DFT results

[HSE] inverse spinel NiAl₂O₄ in Imma, neutral antisite aluminum on the nickel sublattice, 28-atom supercell, elemental reference states (remark: doubtful: it includes the strain energy of another functional's geometry): defect formation energy = -1.2 eV
[r²SCAN] PtZn₃ in Pmmn, cobalt-on-platinum substitution, 1-in-8 replacement: density of states within about 0.4 eV of the Fermi level = 0.297 states/eV per atom
[MACE-MPA-0 (machine-learned potential)] AgInSe₂O₈ in C2/m: bulk modulus = 36 GPa
[GGA-PBEsol] YFe₆Si₆ (10-11) in P6/mmm, 7.4-Å-thick slab: net moment = 0.6 μB/atom
[HSE] ZrTiPt2Si2 in Pmc21, (010) surface, 7.4 Å film: work function = 3.9 eV
[HISS] BiTaO₄ in P-1, zinc-on-bismuth substitution (site 2 of 2), 1-in-4 replacement: computed widest gap near the Fermi level = 3.797 eV, computed gap between filled and empty levels = 0.658 eV, net spin moment of the cell = 1 μB, largest spin moment on one atom = 0.228 μB; vs measured: undoped BiTaO4 (P-1): band gap 3.06 eV (powder, UV-vis diffuse reflectance)
[BEEF-vdW] TaW₆Al in P4/mmm, germanium-on-aluminum substitution, 1-in-4 replacement: density of states within about 0.4 eV of the Fermi level = 0.685 states/eV per atom
[HSE] Hf2CoNiSi2 in R3m, Ge substituting for Si (next to 3 Co and 1 Ni), 1 in 8 (remark: doubtful: it includes the strain energy of another functional's geometry): substitution energy = 0.0 eV
[r²SCAN+rVV10] TaCo₇ in Fm-3m, neutral antisite cobalt on the tantalum sublattice, 32-atom supercell: density of states within about 0.4 eV of the Fermi level = 0.758 states/eV per atom, spin polarisation near the Fermi level = -65.26 %, net spin moment of the cell = 44.6 μB, largest spin moment on one atom = 2.085 μB
[optB88-vdW] La₃In₂Ga₂ (010) in C2/m, 4.1-Å-thick slab: density of states within about 0.2 eV of the Fermi level = 1.160 states/eV per atom
[HLE16] InAlAs₂ (11-20) in P3m1, 12.4-Å-thick slab: ionization energy = 6.3 eV
[r²SCAN] La₂Cu₆P₃ (10-10) in P-62m, 18.5-Å-thick slab: density of states within about 0.2 eV of the Fermi level = 0.380 states/eV per atom